At the HSE12 level, Sn3GeS2Se6 [P3m1] (under uniaxial strain of +2.4% in the [1-100] direction) shows a computed smallest direct gap of 1.269 eV.
According to hybrid DFT (HSE06), InLiS [Cmcm] has a computed smallest direct gap of 0.698 eV and a hole mass (harmonic mean over directions) of 0.148 m_e.
At the HISS+SOC level, Mg2Cd2SeTe3 [P3m1] ([1-100], [11-20] shear strain component = +1.5%) shows a computed smallest direct gap of 2.052 eV.
At the hybrid DFT (HSE06) level, ZrSrSi2O7 [C2] shows a computed smallest direct gap of 6.605 eV.
According to DFT (PBEsol), BeSe [P42/mnm] has a computed smallest direct gap of 3.282 eV. In experiments on BeSe (zincblende, F-43m), the smallest direct gap is 5.5 eV (direct gap at zone centre).
According to hybrid DFT (HSE06), YLiS2 [I4_1/amd] ((001) in-plane biaxial strain of +1.6%, no out-of-plane cell relaxation) has a computed smallest direct gap of 2.986 eV.
According to TASK, chalcopyrite CuGaS2 [I-42d] has a computed smallest direct gap of 1.820 eV. Experiment gives CuGaS2 (I-42d) a band gap of 2.44 eV (chalcopyrite).
At the hybrid DFT (HSE06) level, AlAuBa2O4 [P4/mmm] shows a computed smallest direct gap of 3.175 eV.
According to HISS, Ga2Al4P3As3 [P3m1] has a computed smallest direct gap of 2.574 eV.
According to DFT (LDA), Tl2H2I3Br [Fmm2] (biaxially strained by +0.5% in the (001) plane) has a computed smallest direct gap of 1.256 eV.
According to DFT (r2SCAN), ordered PbSe0.5Te0.5 [Pmmn] has a computed smallest direct gap of 0.774 eV. As measured, PbSe0.5Te0.5 (alloy, Fm-3m) has a band gap of 0.3 eV (300 K, optical gap).
According to HSEsol, In4PAsSb2 [Pmm2] has a computed smallest direct gap of 0.248 eV.
At the hybrid DFT (HSE06) level, HgCu2SiSeS2Te [Cm] (under uniaxial strain of -0.5% in the [100] direction) shows a computed smallest direct gap of 1.275 eV, an energy relative to the unstrained cell of 0.172 meV/atom and a uniaxial stress, positive in tension of -0.505 GPa.
According to MN12-SX, InGa2Sb3 [C222] (remark: doubtful: the gap is so narrow that the bands may be crossed or inverted) has a computed smallest direct gap of 0.131 eV.
At the rSCAN level, AuCsS3 [C2/c] shows a computed smallest direct gap of 2.313 eV.
At the hybrid DFT (HSE06) level, half-Heusler PtTiGe [F-43m] (under uniaxial strain of -0.75% in the [110] direction) shows a computed smallest direct gap of 2.527 eV.